Computed values

yttrium indate (R-3, No. 148)
functional: r2SCAN
K_0: 160 GPa

Hf2AsTe2 (0001) surface (R-3m, No. 166)
functional: r2SCAN+rVV10
surface energy γ: 0.18 J m-2

Sb2TeS5 (100) surface (Cmcm, No. 63)
functional: r2SCAN+rVV10
ionisation energy: 5.53 eV

Ba2YTaO6 (I4/m)
functional: HSE06
net spin moment: 0.00 μ_B/atom

Nb12InSn3 (101) surface (Pmmm, No. 47)
functional: r2SCAN
surface energy γ: 1.95 J m-2

Sc3SeS2 (Immm, No. 71)
functional: r2SCAN
net spin moment: 0.00 μ_B/atom

Cu7Be (P4/mmm, No. 123), slab: large
functional: RPBE
remark: −0.25 eV on another face
RPBE-calculated hydrogen adsorption energy ΔE_H*: 0.032 eV

U2RuC2 (I4/mmm, No. 139)
functional: r2SCAN
rigidity modulus: 51 GPa
Young's modulus: 140 GPa

tristrontium aluminate (I4/mmm, No. 139)
functional: r2SCAN+U ΔSCF, scaled to measurement
estimated lowest 4f→5d absorption energy of Ce³⁺: 1.86 eV

Li3Nd3Mo2O12 (Ia-3d, No. 230)
functional: HSE06
remark: 4f levels left out
calculated electronic band gap: 3.92 eV

In7AlSe20 (Cm)
functional: HSE06
calculated band gap with SOC: 1.69 eV

Zr3VFe8 (R3m, No. 160)
functional: r2SCAN
net spin moment: 1.10 μ_B/atom

HfZr5N3 (Cmmm), (010) surface
functional: the study of adsorption in BEEF-vdW (on RPBE's structures)
BEEF-vdW ensemble standard deviation of the CO adsorption energy: 0.20 eV

hexagonal gadolinium(III) oxide
functional: r2SCAN
net spin moment: 0.00 μ_B/atom

chalcopyrite silver gallium diselenide (I-42d, No. 122), temperature: 300, doping: 20
functional: a constant relaxation time in r2SCAN with spin-orbit coupling
p-type Seebeck coefficient S (CRTA, p = 10²⁰ cm⁻³, T = 300 K): 130 μV K⁻¹

Ca2ZnAs2 (Cmc21), (130) surface
functional: r2SCAN
remark: on (130), next to As, Ca and Zn
r²SCAN co-adsorption energy of adjacent N2 fragments: 1.18 eV

ThRu2P2 (Pnma, No. 62)
functional: r2SCAN
calculated electronic band gap: 0.28 eV

strontium thiocyanate (001) surface (C2/c, No. 15)
functional: r2SCAN
surface energy γ: 0.22 J m-2

tetragonal Fe2B (I4/mcm)
functional: RPBE
remark: on (112)
EDL capacitance calculated with the RPBE functional: 19.9 μF/cm²
PZC (RPBE): -0.80 V

scandium oxyiodide (C2/m, No. 12)
functional: HSE06
calculated electronic band gap: 3.08 eV

Ba7NiTa16O48 (Cm, No. 8)
functional: B3LYP
calculated electronic band gap: 4.03 eV

D024 TiPd3 (0001) surface
functional: RPBE
RPBE-calculated hydrogen adsorption energy ΔE_H*: -0.45 eV

Sr5Ta4O15 (P-3c1)
functional: HSE06
calculated electronic band gap: 4.67 eV
experimental value: Sr5Ta4O15 (P-3m1): band gap = 4.51 eV (powder, optical absorption)

Mo2O5 (I-4)
functional: HSE06
calculated electronic band gap: 0.00 eV